Computed values

L12 YPd$_{3}$ | r2SCAN | volume: 17.2 Å³ per atom; vs measured: volume 16.89 Å³/atom (diffraction)
cubic NbCo$_{2}$Si in Fm$\bar{3}$m, cubic | r2SCAN | calculated band gap: 0.00 eV